crystal; space group; system; functional; result; experiment
Pt3PdGeSi3; Pm; -; DFT-r2SCAN; D(E) averaged from about 0.4 eV below to about 0.4 eV above E_F 0.256 states/eV per atom; -
Ge4N4OS; Cm; neutral N vacancy (VN) (site 2 of 2), 30-atom cell, from the pure elements; DFT (LDA); E_form 3.1 eV; -
Ti6GaAl5; C2/m; neutral Ga-on-Al antisite (site 1 of 3), 36-atom cell; DFT-PBEsol; "average displacement of first-nearest-neighbor atoms away from the defect site -0.007 Å; largest host-atom relaxation distance 0.025 Å"; -
SnSi4C5; P3m1; In substituting for Sn, 1 in 4; GFN1-xTB (tight binding); "computed largest E_g near the Fermi energy 1.692 eV; computed occupied-unoccupied gap 0.000 eV"; -
ruthenium; -; slab model of the (0001) surface, about 9 Å thick; DFT-r2SCAN; electron work function 5.0 eV; -
dicobalt carbide(001) surface; Pnnm; 5.7 Å film; DFT (LDA); electron work function 5.5 eV; -
ordered PtGe0.5Si0.5; -; slab model of the (010) surface, about 12 Å thick (on the ordered crystal's own axes), with Pb for the outermost Ge; DFT-PBEsol; electron work function 4.2 eV; -
Na5Cl3Br2; C2/m; (001) surface, 12.8 Å film; DFT-PBE; EA 2.1 eV; -
ordered Ga0.2Al0.8As0.6Sb0.4; Cm; neutral As-on-Al antisite (AsAl) (site 2 of 4), 30-atom cell; PBE+D4; "computed largest E_g near the Fermi energy 0.605 eV; computed occupied-unoccupied gap 0.605 eV"; -
α-molybdenum trichloride; C2/m; nanosheet, 1 layer; rev-vdW-DF2; cleaving energy 0.2 J m-2; -
PdNiSi2; P21; (100) surface, 4.5 Å film; DFT-PBEsol; electron work function 4.9 eV; -
Fe4Co(110) surface; I4/m; 8.9 Å film; MEAM (force field); γ_surf 2.4 J m-2; -
BiSI; Pnma; (010) surface, 4.2 Å film; HSE06@PBE; EA 4.2 eV; BiSI (Pnma): electron affinity 4.3 eV (film, nanostructure, UPS ionisation energy minus optical gap)
ordered Ge0.5Si0.5O2(001) surface; P-421m; 11.2 Å film; DFT-PBEsol; "mean nearest-neighbor separation 1.805 Å; z_max − z_min of the slab's atomic positions 9.988 Å; shortest interatomic distance d_min 1.751 Å"; -
Ti3SiO8; Immm; -; MACE-MPA-0+D3(BJ) (machine-learned potential); energy relative to the composition-weighted average of TiO2 and SiO2 in their P42/mnm forms 31.54 meV atom⁻¹; -
LiCuGa2S4; I-42m; neutral Cu-on-Ga antisite (CuGa), 32-atom cell, from the pure elements; PET-OMat-S (machine-learned potential); E_form 2.0 eV; -